We ran r2SCAN+rVV10 on H3PO4 in R3 and found that its average volume per atom is 10.4 Å3/atom. When H3PO4 (P212121) is measured, the volume is 8.37 Å³/atom (295 K, diffraction). We ran r2SCAN meta-GGA on AlNi6Mn in Fm-3m and found that its density ρ is 8.15 g/cm3, its E_hull (compound itself excluded from the hull) is 16 meV per atom, its cohesive energy per atom is 4.62 eV atom⁻¹ and its density of states at the Fermi level is 0.53 per eV per atom. We ran HSE06 hybrid DFT on pyrite-type RuSe2 and found that its calculated minimum direct band gap is 1.41 eV. We ran r2SCAN meta-GGA on Ti2S3 in C2/m and found that its bulk modulus B_0 is 85 GPa. When the (110) surface of SnRh2Mg in Fm-3m is calculated with r2SCAN meta-GGA, the WF is 4.49 eV. We ran diffusion Monte Carlo on cohesion (with LDA's fixed nodes, against r2SCAN) on CaSiAs2 in I-42d and found that its DMC correction to the cohesive energy is -0.07 eV atom⁻¹. We ran r2SCAN meta-GGA on alpha-alane (AlH3) and found that its calculated minimum direct band gap is 3.13 eV. Experiment gives it an optical gap of 3.72 eV (powder, UV-vis diffuse reflectance absorption edge). When YSb3S6 in P2_1/m is calculated with derived from G₀W₀@HSE06, the band gap increase from HSE06 to G0W0 is 0.35 eV.